{"formula": "SnZrReSe6", "sg": "P3m1", "xc": "rSCAN", "net magnetic moment [μB per atom]": 0.3}
{"formula": "Al2SeS", "sg": "R3m", "xc": "LDA", "mean electron effective mass [electron masses]": 0.46}
{"formula": "SnSi3", "sg": "R3m", "case": "on the lattice of GeSi3", "xc": "GFN1-xTB (tight binding)", "lowest optical phonon at the zone centre (negative if imaginary) [cm⁻¹]": 26.56}
{"formula": "CsPbBrCl2", "sg": "P4/mmm", "case": "+0.75% uniaxial strain along [001]", "xc": "GW (G₀W₀@PBE)", "calculated band gap [eV]": 2.7, "observed": "unstrained CsPbBrCl2 (alloy, Pnma): band gap = 2.88 eV"}